First-principles data

With DFT-PBEsol, we obtain for a (11-20) film of Hf (about 10 Å thick, with Sc for the outermost Hf) a density of states N(E) averaged over approximately EF ± 0.2 eV of 0.881 states/eV per atom. With DFT-r2SCAN, we obtain for the O_N defect (site 2 of 2) in β-Si3N4 (1 in every 16 substituted) (remark: doubtful) a net spin magnetic moment per cell of 0.111 μB and a max. atomic spin moment ms of 0.011 μB. With DFT-PBE, we obtain for vanadium replacing W (site 1 of 2) in TaW2ReSe8 [Pmm2] (1 in every 4 substituted) a density of states N(E) averaged over approximately EF ± 0.4 eV of 0.432 states/eV per atom, a spin polarisation near the Fermi level of 2.72 %, a net spin magnetic moment per cell of 0.329 μB and a max. atomic spin moment ms of 0.158 μB. With DFT-HSE06, we obtain for Ru4GeSi3 [R3] a calculated widest band gap in the vicinity of the Fermi level of 0.659 eV and a calculated highest occupied to lowest unoccupied eigenvalue gap of 0.659 eV. Calculations on As substituting for P in β-Li3PO4 [Pmn21] (1 in 4) with MACE-MPA-0 (machine-learned potential) yield a substitutional energy of 3.9 eV. Calculations on L12 PtNi3 with DFT-PBEsol yield a mean atomic volume of 12 Å3/atom. With rev-vdW-DF2, we obtain for a neutral Re interstitial in TaMo2ReS8 [Pmm2] (24-atom cell) a calculated highest occupied to lowest unoccupied eigenvalue gap of 0.000 eV. Calculations on TaNbO5 [Pm] (biaxially strained by +1% in the ordered crystal's own (001) plane) with DFT-PBEsol yield a calculated widest band gap in the vicinity of the Fermi level of 1.536 eV and a calculated highest occupied to lowest unoccupied eigenvalue gap of 1.536 eV. With DFT (LDA), we obtain for PtPdSi(100) surface [I-4m2] (thickness t = 12.1 Å) (remark: doubtful: it includes the strain energy of another functional's geometry) a γ_surf of 1.6 J m⁻². Calculations on a neutral Ta-on-Nb antisite (next to 6 N) in TaNb2CN2 [P3m1] (24-atom cell, from the pure elements) with DFT-r2SCAN yield a formation energy of 0.1 eV. With DFT-PBE, we obtain for the neutral Va_P defect in MgVPBr [P4/mmm] (cell size N_atoms = 32) (remark: doubtful) a density of states N(E) averaged over approximately EF ± 0.4 eV of 0.611 states/eV per atom. Calculations on PdTa2S4Se2 [Cm] with PET-MAD-S 1.6 (machine-learned potential) (remark: doubtful: it includes the strain energy of another functional's geometry) yield a ΔHf of -0.9 eV/atom. With HSE06@PBE, we obtain for a sheet of SnSSe (remark: doubtful) a CBM depth below vacuum of 4.9 eV. With WC, we obtain for the neutral W_Al defect (site 4 of 5) in WMoAl10 [P312] (supercell size: 36 atoms, reference: pure elements) (remark: doubtful: it includes the strain energy of another functional's geometry) a formation energy of 1.0 eV. Calculations on the Au_Pd defect in C15 Laves phase BaPd2 (1 in every 16 substituted) with AM05 (remark: doubtful) yield a density of states N(E) averaged over approximately EF ± 0.4 eV of 0.335 states/eV per atom. Calculations on a nanosheet of SnPb3S2Se2 with DFT-PBEsol yield a ⟨dNN⟩ of 2.703 Å, a distance between the outermost atomic planes of 2.787 Å, an a of 8.470 Å, a lattice parameter b of 8.544 Å, a Sn–neighbour distance averaged over the 3 closest atoms of 2.702 Å and a Pb–neighbour distance averaged over the 3 closest atoms of 2.881 Å. With r2SCAN+D3(BJ), we obtain for a sheet of stibnite Sb2S3 [Pnma] (1 layer) a CBM depth below vacuum of 4.1 eV. Experimentally, SnO2 (rutile, P42/mnm) has an ionisation energy of 8.5 eV. Calculations on a (100) slab of cassiterite (SnO2) (thickness t = 9.5 Å) with revPBE yield a valence band maximum below the vacuum level of 7.7 eV. With SCAN, we obtain for Sn2SiGeO8 [Pmmm] (remark: doubtful: the cell and its end members may not have kept one structure) an excess enthalpy over a mechanical mixture of Pmmm SnGeO4 and Pmmm SnSiO4 of -1.951 meV atom⁻¹. With DFT (LDA), we obtain for a (001) film of CaCl2 (about 10 Å thick, with Mg for the outermost Ca) a valence band maximum below the vacuum level of 7.4 eV. With PET-OMat-S (machine-learned potential), we obtain for RuIrGaAl [P4mm] an incompressibility of 211 GPa. With DFT-PBE, we obtain for the neutral v_Cl defect (site 2 of 3) in Ca6PBiCl6 [P4/mmm] (cell size N_atoms = 28) an average outward breathing displacement of the defect's nearest neighbours of 0.049 Å and a maximum host-atom displacement of 0.049 Å. Calculations on a thin film exposing the (001) face of Cu2Sb (thickness t ≈ 12 Å) with optB88-vdW yield a density of states N(E) averaged over approximately EF ± 0.2 eV of 0.388 states/eV per atom. With PBE+D3(BJ), we obtain for a nanosheet of SnGeSe4 [P2/m] (2 ML) a cleavage energy of 0.4 J m⁻². With PET-OMat-S (machine-learned potential), we obtain for Zr3CN [R-3] a lowest ω_opt(Γ) (< 0 if imaginary) of 146.4 cm^-1. With DFT-PBE, we obtain for AgCuI2(11-20) surface [P3m1] (thickness t = 4.3 Å) a valence band maximum below the vacuum level of 5.0 eV. With r2SCAN+D3(BJ), we obtain for a neutral O vacancy in LiCuO [Cmme] (24-atom cell, from the pure elements) (remark: doubtful: it includes the strain energy of another functional's geometry) a formation energy of 4.3 eV. Calculations on the Zn_Mg defect in LaMg2Al3 [P6/mmm] (1 in every 12 substituted) with DFT-PBEsol yield a substitutional energy of -0.3 eV. Calculations on Sb substituting for Zn in ZnAl2O4 [I41/amd] (1 in 4) with MACE-MPA-0 (machine-learned potential) yield a substitutional energy of 4.2 eV. With DFT-PBEsol, we obtain for WC(001) surface [Cmcm] (thickness t = 8.9 Å) a ⟨dNN⟩ of 2.047 Å, a film thickness (nucleus to nucleus) of 7.405 Å and a shortest interatomic distance d_min of 1.985 Å. Calculations on CsRbGe2Cl6 [Pm] with DFT-r2SCAN yield a CBM effective mass of 1.38 mₑ. Calculations on hcp Ni(0001) surface (thickness t = 6.0 Å) with DFT-r2SCAN yield a magnetic moment of 0.8 μB per atom.